PuI3 [Cmcm] | r2SCAN+rVV10 | density: 6.93 g/cm³ | energy above competing phases: -125 meV/atom | cohesive energy: 3.44 eV/atom; vs measured: density = 6.92 g/cm³
Ba7SrTi8O24 [I4mm] | r²SCAN | formation energy: -3.41 eV/atom
V9Fe3Ga4 [P-43m] | r²SCAN | theoretical band gap: 0.00 eV
AgCd2InS4 [Cm] | an optimally tuned hybrid with spin-orbit coupling | theoretical band gap: 1.62 eV
NaAlTe2 [I-42d] | HSE06 | theoretical least direct gap: 3.13 eV | density: 3.72 g/cm³ | energy above competing phases: -10 meV/atom
CaFe2O4-type SrSc2O4, (410) slab | r²SCAN | surface energy: 1.39 J/m2
FeV2Se5 [Cmcm] | r2SCAN+rVV10 (remark: the magnetic order is undecided) | largest atomic moment: 3.01 μB | magnetisation: 0.00 T | size of the spin polarisation at Fermi level: 0.00 %
BaCuInS3 [Cmcm], elements: metals | r²SCAN | energy of the cheapest swap of two unlike atoms: 1.00 eV
AgVF6 [C2/m] | HSE06 | theoretical least direct gap: 2.17 eV
La2Mo3O12 [C2/c] | PBEsol ΔSCF, scaled to measurement | estimated energy of Ce³⁺'s lowest 4f-5d absorption: 3.27 eV
Nb7Rh [R-3m], (01-12) slab | r²SCAN (remark: on (01−12), with the saddle 2.37 eV below the gas) | barrier to splitting gaseous N2 in r2SCAN: 0.00 eV
Cu24Ta8TeSe31 [R3m] | r2SCANh | net magnetic moment: 0.00 μB/atom
Cs2In2Sb3 [P21/c], N in an interstitial position | r2SCAN+rVV10, against HSE06's band edges | defect's donor level, below the conduction-band bottom: 1.30 eV | defect's acceptor level, above the valence-band top: 0.64 eV
Sc6CoNi2 [I4/mcm] | r²SCAN | largest atomic moment: 0.98 μB | magnetisation: 0.00 T | size of the spin polarisation at Fermi level: 0.00 % | lead of parallel spins over the best other order: -22 meV per magnetic atom
Cu4HfTe4 [R3m] | r2SCAN+rVV10 | volume: 23.6 Å³/atom
α-MoB, (112) slab | BEEF-vdW, on RPBE's structures | adsorption energy of CO by BEEF-vdW: -1.27 eV